{"compound": "tetragonal FeNi", "space_group": "P4mm", "system": "-1.5% biaxial strain in the (001) plane", "method": "r2SCAN", "near-Fermi-level density of states (DOS, window half-width ≈ 0.2 eV) [states/eV per atom]": 0.710, "spin polarization ratio near the Fermi energy [%]": -61.00, "largest local magnetic moment (spin contribution) [Bohr magnetons]": 3.070, "experiment": "unstrained FeNi (alloy, Fm-3m): ordered moment 2.6 μB (for Fe, neutron diffuse scattering)"}
{"compound": "tetragonal GeMg2O4Zn", "space_group": "P4/mmm", "method": "r2SCAN+rVV10", "near-Fermi-level density of states (DOS, window half-width ≈ 0.2 eV) [states/eV per atom]": 0.052}
{"compound": "monoclinic Co2NiS2Sn2", "space_group": "C2/m", "system": "-2.25% biaxial strain in the (001) plane", "method": "PBE", "near-Fermi-level density of states (DOS, window half-width ≈ 0.2 eV) [states/eV per atom]": 0.679, "spin polarization ratio near the Fermi energy [%]": 0.82, "largest local magnetic moment (spin contribution) [Bohr magnetons]": 0.391, "energy difference ΔE with respect to the unstrained lattice [meV per atom]": 8.044, "average in-plane stress (tensile positive) [GPa]": -3.459}
{"compound": "wüstite (FeO)", "system": "+2.4% biaxial strain in the (111) plane, other dimensions held", "method": "LDA", "near-Fermi-level density of states (DOS, window half-width ≈ 0.2 eV) [states/eV per atom]": 0.621, "average Fermi velocity [10⁵ m/s]": 3.123, "spin polarization ratio near the Fermi energy [%]": -99.79, "largest local magnetic moment (spin contribution) [Bohr magnetons]": 3.688, "energy difference ΔE with respect to the unstrained lattice [meV per atom]": 15.81, "average in-plane stress (tensile positive) [GPa]": 10.79, "experiment": "FeO (Fm-3m): ordered moment 4.03 μB (for Fe, for the composition Fe₀.₉₉O, at 8 K, by neutron diffraction, on a powder)"}
{"compound": "hexagonal BCCo", "space_group": "P-6m2", "method": "r2SCAN", "near-Fermi-level density of states (DOS, window half-width ≈ 0.2 eV) [states/eV per atom]": 0.443, "average Fermi velocity [10⁵ m/s]": 2.903, "spin polarization ratio near the Fermi energy [%]": -82.17, "largest local magnetic moment (spin contribution) [Bohr magnetons]": 1.800}
{"compound": "Heusler MnRu2Sn", "method": "LDA", "remark": "not the ground state", "near-Fermi-level density of states (DOS, window half-width ≈ 0.2 eV) [states/eV per atom]": 0.718, "average Fermi velocity [10⁵ m/s]": 2.771, "spin polarization ratio near the Fermi energy [%]": 91.31, "largest local magnetic moment (spin contribution) [Bohr magnetons]": 2.876, "experiment": "ordered moment 3.4 μB (for Mn, 15 K, neutron powder diffraction)"}
{"compound": "tetragonal BaCo2LaO6", "space_group": "P4/mmm", "system": "-1% biaxial strain in the (001) plane", "method": "PBEsol", "near-Fermi-level density of states (DOS, window half-width ≈ 0.2 eV) [states/eV per atom]": 0.844, "spin polarization ratio near the Fermi energy [%]": -79.05, "energy difference ΔE with respect to the unstrained lattice [meV per atom]": 1.993, "average in-plane stress (tensile positive) [GPa]": -2.107}
{"compound": "cubic CoFe7", "space_group": "Im-3m", "method": "AM05", "near-Fermi-level density of states (DOS, window half-width ≈ 0.2 eV) [states/eV per atom]": 0.736, "spin polarization ratio near the Fermi energy [%]": 29.36, "largest local magnetic moment (spin contribution) [Bohr magnetons]": 2.448}
{"compound": "monoclinic As2W", "space_group": "C2/m", "system": "on the lattice of NbAs2", "method": "r2SCAN+rVV10", "near-Fermi-level density of states (DOS, window half-width ≈ 0.2 eV) [states/eV per atom]": 0.424}
{"compound": "face-centered cubic Co", "method": "SCAN", "near-Fermi-level density of states (DOS, window half-width ≈ 0.2 eV) [states/eV per atom]": 0.593, "average Fermi velocity [10⁵ m/s]": 5.561, "spin polarization ratio near the Fermi energy [%]": -56.40, "largest local magnetic moment (spin contribution) [Bohr magnetons]": 1.917, "experiment": "Co (cubic close-packed (fcc), nanocrystalline, Fm-3m): ordered moment 1.8 μB (film, 21.6 nm, for Co, 300 K, SQUID magnetometry)"}
{"compound": "rhombohedral Co2Cu4Pt", "space_group": "R3m", "system": "-3.6% biaxial strain in the (0001) plane", "method": "PBE", "near-Fermi-level density of states (DOS, window half-width ≈ 0.2 eV) [states/eV per atom]": 0.727, "spin polarization ratio near the Fermi energy [%]": -56.07, "largest local magnetic moment (spin contribution) [Bohr magnetons]": 1.648}
{"compound": "hexagonal ordered Si0.5Ge0.5", "space_group": "P63/mmc", "method": "GFN1-xTB (tight binding)", "near-Fermi-level density of states (DOS, window half-width ≈ 0.2 eV) [states/eV per atom]": 0.468, "average Fermi velocity [10⁵ m/s]": 6.437, "total-energy difference E − E_P-6m2 [meV per atom]": 368.2}
{"compound": "hexagonal InSn", "space_group": "P63/mmc", "system": "+1% biaxial strain in the (11-20) plane, other dimensions held", "method": "PBEsol", "remark": "doubtful", "near-Fermi-level density of states (DOS, window half-width ≈ 0.2 eV) [states/eV per atom]": 0.556, "average Fermi velocity [10⁵ m/s]": 10.73}
{"compound": "orthorhombic IrPtW2", "space_group": "Pmm2", "system": "+3% uniaxial strain along [010]", "method": "r2SCAN", "near-Fermi-level density of states (DOS, window half-width ≈ 0.2 eV) [states/eV per atom]": 0.474, "average Fermi velocity [10⁵ m/s]": 5.644, "energy difference ΔE with respect to the unstrained lattice [meV per atom]": 22.43, "uniaxial stress (tension positive) [GPa]": 15.76}
{"compound": "orthorhombic ordered ScGe0.5Si0.5", "space_group": "Amm2", "system": "+0.5% biaxial strain in the (001) plane", "method": "PBEsol", "near-Fermi-level density of states (DOS, window half-width ≈ 0.2 eV) [states/eV per atom]": 0.507, "average Fermi velocity [10⁵ m/s]": 4.418, "energy difference ΔE with respect to the unstrained lattice [meV per atom]": 0.644, "average in-plane stress (tensile positive) [GPa]": 1.275}
{"compound": "MnP-type CrP", "space_group": "Pnma", "method": "PBEsol", "near-Fermi-level density of states (DOS, window half-width ≈ 0.2 eV) [states/eV per atom]": 0.817, "arithmetic mean of the Voigt and Reuss shear moduli [GPa]": 149.8, "Young's modulus (Voigt–Reuss–Hill average) [GPa]": 366.7}